LaSF [R-3m]
functional: r²SCAN
remark: without LO-TO splitting
highest Γ-point phonon frequency: 379 cm-1

orthorhombic CsKCaBrI3 [Imm2, orthorhombic], in the CsRbCaBrI3 lattice
functional: GGA-PBEsol
remark: without LO-TO splitting
highest Γ-point phonon frequency: 217 cm-1

monoclinic In2Sc3N5 [C2/m, monoclinic], in the Y2Sc3N5 lattice
functional: PET-MAD-S 1.6 (machine-learned potential)
remark: without LO-TO splitting
highest Γ-point phonon frequency: 551 cm-1

orthorhombic CdZn3S4 [Amm2, orthorhombic], -1.6% equibiaxial strain in (001)
functional: r²SCAN
remark: without LO-TO splitting
highest Γ-point phonon frequency: 340 cm-1

Pt4Cu [I4/mmm]
functional: PET-OMat-S (machine-learned potential)
remark: without LO-TO splitting
highest Γ-point phonon frequency: 215 cm-1

trigonal Mg2LaAs2 [P-3m1, trigonal]
functional: GGA-PBEsol
remark: without LO-TO splitting
highest Γ-point phonon frequency: 274 cm-1

trigonal Ga4Al2P5Sb [P3m1, trigonal], in the Ga4Al2As5Sb lattice
functional: HSE
remark: without LO-TO splitting
highest Γ-point phonon frequency: 407 cm-1

C2INO [P-1]
functional: r2SCAN+D3(BJ)-ATM
remark: without LO-TO splitting
highest Γ-point phonon frequency: 2276 cm-1

tetradymite-type Sb2SeTe2 [R-3m], +6.75% shear strain between [1-100] and [0001]
functional: LDA
remark: without LO-TO splitting
highest Γ-point phonon frequency: 182 cm-1
measured: unstrained Sb2SeTe2 (rhombohedral tetradymite-type, R-3m): highest zone-centre phonon = 168 cm⁻¹ (300 K, polarised micro-Raman)

orthorhombic K2Ag2TiS4 [C222, orthorhombic]
functional: HSE
remark: without LO-TO splitting
highest Γ-point phonon frequency: 418 cm-1

tetragonal Y3CoZn2 [P4/mmm, tetragonal]
functional: PET-OMat-S (machine-learned potential)
remark: without LO-TO splitting
highest Γ-point phonon frequency: 175 cm-1

cubic V3Al [Pm-3n, cubic]
functional: r²SCAN
remark: without LO-TO splitting
highest Γ-point phonon frequency: 360 cm-1